DFT results

When TiO2 (P42/mnm) at ambient pressure is measured, the volume is 10.39 Å³/atom (300 K, diffraction). TiO2 (Pca21, no. 29) (at 8 GPa) was studied in PET-OMAD-S (machine-learned potential), where its volume equals 8.9 Å³ per atom.
ordered WSe0.25S1.75 (Cm, no. 8) was studied in PBE+D3(BJ), where its volume equals 17.7 Å³ per atom.
ordered PbS0.5Se0.5 (R-3m, no. 166) was studied in DFT-r2SCAN, where its volume equals 28.0 Å³ per atom.
Within DFT-PBE, ordered PbZr0.5Ti0.5O3 (P4/mmm, no. 123) is found to have a volume of 13.6 Å³ per atom.